DFT results

Ga₂PAs in Pm, monoclinic (ε_biax = -1.2% in the (010) plane) was studied in GLLB-SC, where its calculated band gap equals 1.91 eV. Experiment gives unstrained Ga2PAs (alloy, F-43m) a band gap of 2.0 eV (300 K).